{"formula": "Ti2FeRe", "sg": "P4/mmm", "xc": "DFT (PBEsol)", "density of states within about 0.4 eV of the Fermi energy [states/eV per atom]": 0.688, "shear modulus (VRH average) [GPa]": 101.2, "isotropic Young's modulus in the Voigt–Reuss–Hill (VRH) scheme [GPa]": 263.8, "largest normal-mode wavenumber at the simulation cell's Brillouin-zone center [1/cm]": 340.1, "ΔE_mix vs. Pm3̄m TiRe and Pm3̄m TiFe [meV/atom]": 41.91, "Voigt-Reuss-Hill Poisson ratio ν_VRH": 0.304}
{"formula": "BeZnSeTe", "sg": "P3m1, trigonal", "case": "ε_biax = -1.5% in the (0001) plane, all other strains zero", "xc": "HSE06+D3(BJ)", "computed smallest valence-to-conduction band gap at the same k-point [eV]": 2.506}
{"formula": "InP", "case": "at 2 GPa", "xc": "DFT (PBEsol)", "conduction-band effective mass [m_0]": 0.06, "measured": "InP (F-43m) at ambient pressure: electron mass 0.08 m_e (300 K)"}
{"formula": "TiNiSi", "sg": "F-43m", "xc": "DFT (PBEsol)", "softest optical mode frequency at q = 0 (negative if unstable) [1/cm]": 304.1, "birefringence Δn (n_e − n_o)": 0.000}
{"formula": "rock-salt SrS", "sg": "Fm3̄m, cubic", "case": "at 4 GPa", "xc": "GW (G₀W₀@LDA)", "computed E_gap [eV]": 3.86, "measured": "SrS (rock salt, Fm-3m) at ambient pressure: band gap 4.3 eV (indirect)"}
{"formula": "Ga₂AlN₃", "sg": "P3m1, trigonal", "case": "+2% (0001) biaxial strain", "xc": "B3LYP", "computed E_gap [eV]": 3.85, "measured": "Ga2AlN3 (alloy, P63mc): band gap 4.09 eV (film, photoluminescence peak)"}
{"formula": "L12 ScAl₃", "case": "+0.8% (111) biaxial strain", "xc": "r2SCAN meta-GGA", "atomic volume [Å³/atom]": 17.3}
{"formula": "Li₃In₂", "sg": "R3̄m, rhombohedral", "xc": "r2SCAN meta-GGA", "room-temperature resistivity [uOhm cm]": 12.0}
{"formula": "SrCd₂As₂", "sg": "P3̄m1, trigonal", "xc": "PET-OMat-S (machine-learned potential)", "κ_l,avg (300 K) [W/(m K)]": 2.120, "lattice contribution to the thermal conductivity normal to the c axis at 300 K [W/(m K)]": 2.318, "c-axis phonon thermal conductivity κ_ph at T = 300 K [W/(m K)]": 1.723, "directionally averaged lattice thermal conductivity at 300 K without isotope scattering [W/(m K)]": 2.132}
{"formula": "MgZn2Te3", "sg": "I-4m2", "xc": "PET-OMAD-S (machine-learned potential)", "B_0 [GPa]": 43}
{"formula": "ZrHf3N4", "sg": "Pm-3m", "xc": "PET-OMAD-S (machine-learned potential)", "softest optical mode frequency at q = 0 (negative if unstable) [1/cm]": 142.4}
{"formula": "cubic Laves phase SrIr₂", "xc": "DFT-LDA", "density of states within about 0.2 eV of the Fermi energy [states/eV per atom]": 1.005}
{"formula": "MoSi2-type Ti₂Pd", "sg": "I4/mmm, tetragonal", "case": "+1.5% (001) biaxial strain", "xc": "r2SCAN meta-GGA", "atomic volume [Å³/atom]": 16.1, "measured": "unstrained Ti2Pd (I4/mmm): volume 16.00 Å³/atom (diffraction)"}
{"formula": "KYS₂", "sg": "R3̄m, rhombohedral", "xc": "vdW-DF-C09", "atomic volume [Å³/atom]": 25.0, "measured": "volume 25.54 Å³/atom (293 K, diffraction)"}
{"formula": "Ti2Ag", "sg": "I4/mmm", "case": "+3% biaxial strain in the (001) plane, other dimensions held", "xc": "PET-OMAD-S (machine-learned potential)", "strain energy per atom [meV/atom]": 18.46, "average in-plane stress (tensile positive) [GPa]": 5.641}
{"formula": "RuPtAgTa", "sg": "F4̄3m, cubic", "xc": "AM05", "atomic volume [Å³/atom]": 15.4}